Simulation summary

ordered CdSe0.8Te0.2 (Cm, monoclinic), neutral Se vacancy (site 4 of 4), supercell size: 30 atoms; HSE06; theoretical widest gap near the Fermi level 0.853 eV; theoretical gap between filled and empty levels 0.853 eV; vs experiment: CdSe0.8Te0.2 (alloy, P63mc): band gap = 1.56 eV (film, optical absorption)